Task: estimate the PBEsol result for Al3GaEu2 (#166) (-1.5% biaxial strain in the (0001) plane).
Answer: average volume per atom 20.2 Å3/atom

Q: What does revPBE give for CuRu (#123)?
A: The average volume per atom is 13.3 Å3/atom.

Q: What does PBEsol give for TaMoN (P4/nmm) (-0.75% biaxial strain in the (110) plane)?
A: The average volume per atom is 12.0 Å3/atom.
Experimentally, unstrained TaMoN (P4/nmm) has a volume of 12.34 Å³/atom (diffraction).

Task: estimate the r2SCAN result for B2 TlCa.
Answer: average volume per atom 28.6 Å3/atom
In the lab, it shows a volume of 28.47 Å³/atom (diffraction).

Task: estimate the MACE-MPA-0 (machine-learned potential) result for Al2ZnNiBe2 (#6).
Answer: average volume per atom 13.2 Å3/atom

Q: What does PBE give for NbHf2CN2 (#164)?
A: The average volume per atom is 11.6 Å3/atom.

Q: What does r2SCAN give for GaLi3 (#225)?
A: The average volume per atom is 15.9 Å3/atom.

Task: estimate the PBEsol result for SiGe (#166) (+1% uniaxial strain along [11-20]).
Answer: average volume per atom 21.6 Å3/atom